{"compound": "AgLi2Pd", "space_group": "No. 225", "method": "LDA", "remark": "without LO-TO splitting", "top zone-centre optical mode [1/cm]": 439}
{"compound": "Ga2AlAs3", "space_group": "P3m1", "system": "-2.4% biaxial strain in the (10-10) plane", "method": "LDA", "remark": "without LO-TO splitting", "top zone-centre optical mode [1/cm]": 389}
{"compound": "BiCuLi2", "space_group": "No. 225", "system": "at 8 GPa", "method": "PBEsol", "remark": "without LO-TO splitting", "top zone-centre optical mode [1/cm]": 391}
{"compound": "Cu2In2SbSn", "space_group": "No. 115", "method": "MACE-MPA-0 (machine-learned potential)", "remark": "without LO-TO splitting", "top zone-centre optical mode [1/cm]": 119}
{"compound": "GaInN4Sc2", "space_group": "No. 111", "method": "PBE", "remark": "without LO-TO splitting", "top zone-centre optical mode [1/cm]": 620}
{"compound": "hexagonal La2O3", "space_group": "No. 164", "system": "+3% biaxial strain in the (0001) plane, other dimensions held", "method": "PBE", "remark": "without LO-TO splitting", "top zone-centre optical mode [1/cm]": 411, "experimental value": "unstrained La2O3 (P-3m1): highest zone-centre phonon 408 cm⁻¹ (single crystal, Raman spectroscopy)"}
{"compound": "ordered In0.5Ga0.5N", "space_group": "No. 115", "system": "-0.5% biaxial strain in the (001) plane", "method": "PBEsol", "remark": "without LO-TO splitting", "top zone-centre optical mode [1/cm]": 618}
{"compound": "HfSiC2", "space_group": "R3m", "method": "PET-OMat-S (machine-learned potential)", "remark": "without LO-TO splitting", "top zone-centre optical mode [1/cm]": 763}